Computed values

When Ca2AlNbO6 (space group P21/c) is calculated with r²SCAN0 (remark: of the electrons alone, at long wavelengths), the refractive index is 1.95 and the n_max − n_min is 0.0115.
When TlAsS2 (P21/c) is measured, the volume is 25.76 Å³/atom (diffraction). When TlAsS2 (space group P2_1/c) is calculated with MS2, the atomic volume is 26.4 Å³ per atom.
When PrLuSe3 (space group Cmcm) (on the r2SCAN+rVV10 structure) is calculated with r²SCANh (remark: 4f levels left out), the calculated smallest direct gap is 1.69 eV.
Experimentally, HgTe (zinc blende, F-43m) has a highest zone-centre phonon of 116 cm⁻¹ (film, 1.5 K, resonant Raman scattering). We ran r²SCAN0 on mercury telluride (HgTe) (space group F-43m) (remark: without LO-TO splitting) and found that its maximum zone-center phonon frequency (no LO-TO splitting) is 105 1/cm.
Experiment gives BeSO4 (I-4) a = 4.49, c = 6.9 Å (diffraction). When alpha-beryllium sulfate is calculated with BLYP, the unit-cell edge length a is 4.675 Å and the c is 7.012 Å.
As measured, GaN (P63mc) has a band gap of 3.4 eV (2H). When wurtzite GaN (space group P63mc) (on the r2SCAN structure) is calculated with PBE0, the calculated smallest direct gap is 3.88 eV.
In experiments on SeCl4 (C2/c), the volume is 27.18 Å³/atom (diffraction). When beta-selenium tetrachloride is calculated with revPBE+D3, the atomic volume is 27.0 Å³ per atom.
When SbF3 (Ama2) is measured, the cohesive energy is 3.66 eV per atom (heats of formation). When antimony trifluoride (SbF3) (space group Ama2) is calculated with r2SCAN, the energy of cohesion is 3.78 eV per atom.